LiFe$_{2}$OF$_{5}$ [Cm] | PBE+U | cell volume per atom 13 Å3/atom
Ba$_{3}$W$_{2}$O$_{9}$ [R$\bar{3}$c] | r2SCAN+rVV10 | cell volume per atom 15 Å3/atom [measured: volume 14.77 Å³/atom (diffraction)]
α-Fe$_{2}$O$_{3}$ [R$\bar{3}$c] | DFT-r2SCAN | cell volume per atom 10 Å3/atom [measured: volume 10.04 Å³/atom (diffraction)]
matlockite-type SrIF | r2SCAN+rVV10 | cell volume per atom 26 Å3/atom
Co$_{3}$(BO$_{3}$)$_{2}$ [R3c] | DFT-r2SCAN | cell volume per atom 11 Å3/atom [measured: Co3(BO3)2 (Pnnm): volume 9.49 Å³/atom (diffraction)]
K$_{3}$CrH$_{5}$ [P4/mmm] | DFT-r2SCAN | cell volume per atom 19 Å3/atom
Li$_{3}$TaO$_{4}$ [P6$_{3}$mc] | DFT-HSE06 | cell volume per atom 11 Å3/atom [measured: Li3TaO4 (C2/c): volume 9.39 Å³/atom (diffraction)]
fresnoite-type K$_{2}$V$_{3}$O$_{8}$ | r2SCAN+rVV10 | cell volume per atom 15 Å3/atom
Na2CoNH2 [Immm] | DFT-r2SCAN | cell volume per atom 12 Å3/atom
CrSbO$_{4}$ [I4$_{1}$md] | DFT-PBE | cell volume per atom 11 Å3/atom
ordered Rb$_{0.2}$Li$_{0.8}$Br [I$\bar{4}$] | DFT-r2SCAN | cell volume per atom 29 Å3/atom
ReBe$_{2}$ [Fd$\bar{3}$m] | DFT-PBE | cell volume per atom 10 Å3/atom